Ti8FeCo3In4 [P1]
functional: r2SCAN meta-GGA
mean atomic volume: 16.7 Å³ per atom

α2-AlTi3, +0.5% equibiaxial strain in (11-20)
functional: N12
mean atomic volume: 16.3 Å³ per atom
experiment: unstrained AlTi3 (P63/mmc): volume = 16.72 Å³/atom (300 K, diffraction)

Ba2OHI [P-1, No. 2], P-1-ordered, unlike-pair fraction 57%
functional: MACE-MPA-0 (machine-learned potential)
mean atomic volume: 30.5 Å³ per atom

ZrTiAg8 [C2/m]
functional: r2SCAN meta-GGA
mean atomic volume: 17.6 Å³ per atom